First-principles data

Task: estimate the PBEsol result for tetragonal ordered Ba<sub>0.5</sub>Ca<sub>0.5</sub>MoO<sub>4</sub> (space group I-4, tetragonal).
Answer: birefringence (extraordinary less ordinary index) 0.000

Task: estimate the r2SCAN result for ScGa4AlAs6 (space group P3m1) (remark: doubtful).
Answer: electron effective mass 0.93 m_e

Q: What does PBEsol give for Cd2AlAsN4 (space group Pmn21)?
A: The elastic Debye temperature is 467.6 K.

Q: What does PBEsol give for rhombohedral AlLaO<sub>3</sub> (space group R-3, rhombohedral)?
A: The volume is 12.3 Å³/atom.
In experiments on AlLaO3 (Pm-3m), the volume is 11.11 Å³/atom (diffraction).

Q: What does HSE06 give for CaBi2O6 (space group P-31m) (+1% biaxial strain in the (0001) plane)?
A: The calculated band gap is 2.62 eV.

Q: What does HSE03 give for trigonal Al<sub>2</sub>InP<sub>3</sub> (space group P3m1, trigonal) (at 3 GPa)?
A: The calculated smallest direct gap is 2.747 eV.

Q: What does LAK give for Zr4AgIn (space group P2/m)?
A: The calculated band gap is 0.00 eV.

Q: What does PBEsol give for trigonal AlB<sub>2</sub>P<sub>3</sub> (space group P3m1, trigonal) (at 2.5 GPa)?
A: The lattice constant a is 3.333 Å, the lattice constant c is 17.30 Å, the density is 2.822 g/cm³, the mean distance to the nearest neighbour is 2.019 Å, the shortest distance from B to its first shell of neighbours is 1.955 Å and the longest distance from B to its first shell of neighbours is 2.025 Å.